Simulation summary

| Crystal | Space group | System | experiment | Method | Remark | Average volume per atom [Å³ per atom] |
|---|---|---|---|---|---|---|
| FeYB | P4/nmm | - | - | DFT (LDA) | doubtful | 15.1 |
| Sn2Zn2Ag4SOTe6 | Cm | - | - | DFT-r2SCAN | - | 28.1 |
| Sc3GaAl3N7 | R3m | - | - | PET-MAD-S 1.6 (machine-learned potential) | - | 9.7 |
| δ-Sb2Te | - | +3% strain applied along the [11-20] axis | - | HSE06+D3(BJ) | - | 29.8 |
| NiAlMo8Ti2 | P-1 | under 3 GPa | - | DFT-r2SCAN | - | 15.0 |
| Sc3PBi2 | P-3m1 | - | - | DFT-PBEsol | - | 23.2 |
| AuPt2Ni2Sc | Imm2 | - | - | DFT-PBEsol | - | 14.7 |
| HfMnIrSn | F-43m | - | - | DFT-PBEsol | - | 15.7 |
| In3Se3S | R-3m | - | - | SevenNet-0 (machine-learned potential) | - | 27.8 |
| SnNi6Sr2 | C2/m | -1% strain applied along the [100] axis | - | DFT-r2SCAN | - | 16.7 |
| TiAl3-type Pd3V | - | - | volume 14.34 Å³/atom (diffraction) | PET-OMat-S (machine-learned potential) | - | 14.6 |
| PbHg3Te4 | P-43m | - | - | MACE-MPA-0 (machine-learned potential) | - | 40.2 |